Computed values

Calculations on GaAl2Sb3 (P3m1) (P3m1 order with 33% unlike pairs) with HSE06 hybrid DFT yield a volume per atom of 29.2 A^3/atom.
With DFT-LDA, we obtain for CoPt7 (Fm-3m) (-2% biaxial strain in the (001) plane) a volume per atom of 14.1 A^3/atom.
Calculations on rhombohedral Mg2ZrPbO6 (R3) (+1% biaxial strain in the (0001) plane) with HSE06 hybrid DFT yield a volume per atom of 11.8 A^3/atom.
With r2SCAN meta-GGA, we obtain for Cu2InAlS2Se2 (P1) (at 6 GPa) a volume per atom of 19.9 A^3/atom.
Calculations on rhombohedral RbBe4P3 (R-3m) with DFT (PBEsol) yield a volume per atom of 15.8 A^3/atom.
With DFT (PBEsol), we obtain for rhombohedral In4Ga3P3As4 (R3m) a volume per atom of 24.6 A^3/atom.
With HSE06 hybrid DFT, we obtain for NaAlSiSe4 (I-4) a volume per atom of 26.5 A^3/atom.
Calculations on orthorhombic Mg2AlSi2 (Immm) with r2SCAN meta-GGA yield a volume per atom of 17.9 A^3/atom.
When unstrained VTe (P63/mmc) is measured, the volume is 20.61 Å³/atom (diffraction). With MACE-MPA-0+D3(BJ) (machine-learned potential), we obtain for orthorhombic vanadium monotelluride (VTe) (Cmcm) (+1% biaxial strain in the (001) plane) a volume per atom of 20.5 A^3/atom.
In the lab, CsCoCl3 (P63/mmc) shows a volume of 27.09 Å³/atom (diffraction). With MACE-MPA-0 (machine-learned potential), we obtain for hexagonal cesium trichlorocobaltate(II) (CsCoCl3) (P6_3/mmc) a volume per atom of 28.4 A^3/atom.
With PBE0-1/3, we obtain for BeCAs2 (I-42d) a volume per atom of 14.8 A^3/atom.
With DFT (PBEsol), we obtain for rhombohedral MnTeS2 (R-3m) (+1% biaxial strain in the (0001) plane) a volume per atom of 19.3 A^3/atom.
Calculations on monoclinic Ce3Co2Zn2 (C2/m) (at 9 GPa) with r2SCAN meta-GGA yield a volume per atom of 17.6 A^3/atom.
With MACE-MPA-0 (machine-learned potential), we obtain for rhombohedral InAl3Sb2As2 (R3m) (-1.5% biaxial strain in the (0001) plane) a volume per atom of 27.2 A^3/atom.
With r2SCAN meta-GGA, we obtain for rhombohedral calcium hexafluoroplumbate(IV) (CaPbF6) (R-3) a volume per atom of 12.5 A^3/atom.
Calculations on Cs3TaSe4 (I-42m) with DFT (PBEsol) yield a volume per atom of 49.3 A^3/atom.